crystal	symmetry	case	lab value	functional	remark	cell volume per atom [Å3/atom]
InGaZnO4	R3m	+0.75% biaxial strain in the (0001) plane	-	PBE	-	12.2
YScTa2O8	P2	-1.6% biaxial strain in the (001) plane	-	PBEsol	-	11.8
In3AsSb2	Cm	P1 order with 50% unlike pairs	-	PBE	-	34.1
MgGeN2	R3m	-	-	PBE	-	12.3
RhNiCuAl3	P4mm	-	-	PBEsol	-	12.6
NaLiIr2O4	P2/m	-2.4% biaxial strain in the (010) plane	-	PBE	-	10.5
Ta2TiSi6	C222	-2% uniaxial strain along [010]	-	MACE-MPA-0 (machine-learned potential)	-	14.2
ZrTi3N4	R-3m	-	-	PET-OMat-S (machine-learned potential)	-	10.2
KLaSn2O6	P4/mmm	-	-	PBEsol	-	13.4
BaZrSn2O7	Imma	-	-	rigid-ion Morse (force field)	-	13.6
Ta3WNbC5	Imm2	-	-	PET-MAD-S 1.6 (machine-learned potential)	-	11.0
Mn2CoNi	Pmmm	at 12 GPa	-	PBE	-	10.5
Na11Ag3Mn2O9	P3	-	-	PBE+U	-	15.0
Sn2F3I	Cmcm	-0.5% uniaxial strain along [100]	unstrained Sn2F3I (Cmcm): volume 22.97 Å³/atom (diffraction)	PBEsol	-	21.7
Mg2SnSiO6	R3	-	-	PBE	-	10.3
Sc4AlN5	Immm	-	-	r2SCAN	-	10.8
AlB2-type NbB2	P6/mmm	+1.5% uniaxial strain along [1-100]	-	PBEsol	-	9.2
Zr4Sb5P3	Pm	-	-	LDA	-	20.8
TiSi3O8	R3m	-	-	SevenNet-l3i5 (machine-learned potential)	-	19.0
FeCoB2	Amm2	-	-	PET-OMat-S (machine-learned potential)	-	7.9
B2 PdMn	Pm-3m	-	volume 15.63 Å³/atom (diffraction)	PBE	not the ground state	15.2
Li2SrHfGe2	P-62m	-	-	PBE	-	20.5
Si2CGe	Cm	+1% biaxial strain in the (010) plane	-	CHGNet 0.3.0 (machine-learned potential)	doubtful: it relaxed to a cell whose proportions differ from the given one's by over 8%	14.9
Zn2GeSiN4	P21	-1% uniaxial strain along [100]	-	MACE-MPA-0 (machine-learned potential)	-	11.2
ErNbO4	I-4m2	-	-	MACE-MPA-0 (machine-learned potential)	-	15.0
W3Ru2Si10	C2/m	-	-	r2SCAN	-	13.3
In3Al3As3Bi2Sb	Cm	-	-	PBE	-	30.7
Cd2STe	R3m	-	-	LDA	-	28.3
TlAlPAs	P3m1	-	-	PBE+D3(BJ)	-	24.9
Ba2S3	I41md	-	-	PBEsol	-	27.8
TaNbC2	P-6m2	-	-	PBEsol	-	12.9
HgZnSeTe	R3m	-1% biaxial strain in the (10-10) plane	-	Stillinger-Weber (force field)	-	27.9